First-principles data

Task: estimate the HSE06+D3(BJ) result for wurtzite BeSe [P63mc] (remark: doubtful: it includes the strain energy of another functional's geometry).
Answer: energy relative to the zinc blende structure 8.18 meV/atom

Task: estimate the MACE-MPA-0 (machine-learned potential) result for RhPtMo<sub>2</sub> [I4/mmm, no. 139] (remark: without LO-TO splitting).
Answer: highest zone-center phonon frequency 179 cm⁻¹

Q: What does r²SCAN give for Sr2GeO4 [P21/c]?
A: The volume is 15 Å³ per atom.

Q: What does PET-OMAD-S+D3(BJ) (machine-learned potential) give for CdCa<sub>2</sub>IBr<sub>5</sub> [Cm, no. 8] (-1.2% uniaxial strain along [010])?
A: The lowest optical phonon at the zone centre (negative if imaginary) is 30.19 cm⁻¹.

Task: estimate the PBEsol result for PbPtPO<sub>6</sub> [P312, no. 149] (on the lattice of PtPbAsO6).
Answer: lowest optical phonon at the zone centre (negative if imaginary) 85.05 cm⁻¹

Experiment gives TiNi (P21/m) a volume of 13.64 Å³/atom (diffraction).
Task: estimate the PET-OMat-S (machine-learned potential) result for TiNi [P4/nmm].
Answer: volume 14 Å³ per atom

Task: estimate the HISS result for Pb<sub>2</sub>SrBa<sub>3</sub>S<sub>8</sub> [C2, no. 5].
Answer: calculated smallest direct gap 3.195 eV and hole mass (harmonic mean over directions) 0.750 m_e

Q: What does PET-OMat-S (machine-learned potential) give for ZrRuAu2 [P4/mmm]?
A: The lowest optical phonon at the zone centre (negative if imaginary) is 87.53 cm⁻¹.

Q: What does PBEsol give for Hg<sub>2</sub>Cd<sub>6</sub>Se<sub>5</sub>Te<sub>3</sub> [P3m1, no. 156]?
A: The shear modulus (Hill average) is 13.78 GPa, the Young's modulus (Hill average) is 37.65 GPa, the elastic constant C11 is 66.23 GPa, the elastic constant C12 is 40.26 GPa, the elastic constant C13 is 33.01 GPa and the elastic constant C33 is 76.08 GPa.

Q: What does PET-MAD-S 1.6 (machine-learned potential) give for VAu<sub>3</sub>Se<sub>4</sub> [P-43m, no. 215]?
A: The lowest optical phonon at the zone centre (negative if imaginary) is 20.89 cm⁻¹.

Q: What does HSE06 give for Pt<sub>3</sub>Ru [Pm-3m, no. 221]?
A: The volume is 15 Å³ per atom.

Q: What does MACE-MPA-0 (machine-learned potential) give for Ga3NPSb [P3m1]?
A: The volume is 20 Å³ per atom.

Task: estimate the r²SCAN result for Cu<sub>2</sub>B<sub>2</sub>STe<sub>2</sub>Se [C2, no. 5].
Answer: formation energy -0.1 eV per atom

Task: estimate the r²SCAN result for InKCl<sub>3</sub> [R3, no. 146].
Answer: formation energy -1.7 eV per atom

Task: estimate the PBEsol result for SnZnAg [F-43m, no. 216].
Answer: density of states within about 0.2 eV of the Fermi level 0.345 states/eV per atom, mean Fermi velocity 11.49 10⁵ m/s, shear modulus (Hill average) 11.11 GPa, Young's modulus (Hill average) 31.67 GPa, elastic constant C11 77.83 GPa and elastic constant C12 67.17 GPa

Q: What does MACE-MPA-0 (machine-learned potential) give for NiFe [Cmmm] (remark: without LO-TO splitting)?
A: The highest zone-center phonon frequency is 244 cm⁻¹.

Q: What does PBEsol give for InGa3P3Sb [Pm] (+4.5% shear strain between [010] and [100])?
A: The lowest optical phonon at the zone centre (negative if imaginary) is 43.37 cm⁻¹.

Q: What does SCAN give for AlSc<sub>2</sub>N<sub>3</sub> [I4/mmm, no. 139] (+1.5% uniaxial strain along [001])?
A: The volume is 11 Å³ per atom.

Q: What does HLE16 give for HgTeSeS [C2/m, no. 12] (remark: doubtful)?
A: The mean electronic relative permittivity is 11.14 and the long-wavelength refractive index (mean over directions) is 3.338.

Task: estimate the r²SCAN result for ZnCd<sub>2</sub>Se<sub>3</sub> [I-4m2, no. 119].
Answer: lattice constant a 4.209 Å, lattice constant c 18.10 Å, density 5.459 g/cm³, mean distance to the nearest neighbour 2.564 Å, shortest distance from Se to its first shell of neighbours 2.484 Å and longest distance from Se to its first shell of neighbours 2.647 Å

Task: estimate the HISS result for yuanjiangite (SnAu) (+2% uniaxial strain along [1-100]).
Answer: lowest optical phonon at the zone centre (negative if imaginary) 50.50 cm⁻¹

Q: What does PBEsol give for MoLaO<sub>4</sub> [C2/c, no. 15]?
A: The formation energy is -2.7 eV per atom.

Task: estimate the MACE-MPA-0 (machine-learned potential) result for manganese aluminum [Pm-3m, no. 221] (-1.6% biaxial strain in the (110) plane).
Answer: energy relative to the unstrained cell 5.347 meV/atom and mean in-plane stress, positive in tension -4.270 GPa

Task: estimate the HSE06 result for FeMnSe<sub>2</sub> [P-4m2, no. 115] (remark: doubtful: it includes the strain energy of another functional's geometry).
Answer: formation energy -0.2 eV per atom

Task: estimate the PBEsol result for Hg<sub>4</sub>CdSSe<sub>4</sub> [I-4m2, no. 119].
Answer: formation energy -0.3 eV per atom

Q: What does r²SCAN give for SiC [P42/mnm] (+1.6% biaxial strain in the (001) plane)?
A: The energy relative to the unstrained cell is 8.212 meV/atom and the mean in-plane stress, positive in tension is 7.587 GPa.

Task: estimate the MACE-MPA-0 (machine-learned potential) result for Sc4OSe3 [Cmmm].
Answer: bulk modulus 80 GPa

Q: What does r²SCAN+D3(BJ) give for ScGaK<sub>2</sub>O<sub>4</sub> [P2/m, no. 10]?
A: The volume is 13 Å³ per atom.

Task: estimate the PET-OMat-S+D3(BJ) (machine-learned potential) result for Cd<sub>2</sub>MgSeSTe [Cm, no. 8] (+3% biaxial strain in the (001) plane).
Answer: volume 29 Å³ per atom

Q: What does r²SCAN give for Ni2Co3Pd [P-6m2] (-1.5% biaxial strain in the (11-20) plane, other dimensions held)?
A: The mean distance to the nearest neighbour is 2.440 Å, the shortest distance from Co to its first shell of neighbours is 2.423 Å and the longest distance from Co to its first shell of neighbours is 2.615 Å.

Q: What does PBEsol give for ZrMg [P-3m1, no. 164] (remark: doubtful)?
A: The mean Fermi velocity is 3.109 10⁵ m/s.

Experiment gives unstrained Rb2SnCl6 (Fm-3m) an optical gap of 4.42 eV (powder, diffuse reflectance).
Q: What does evGW0@r²SCAN give for vacancy-ordered double perovskite Rb2SnCl6 [Fm-3m] (-1% uniaxial strain along [001])?
A: The calculated band gap is 5.7 eV.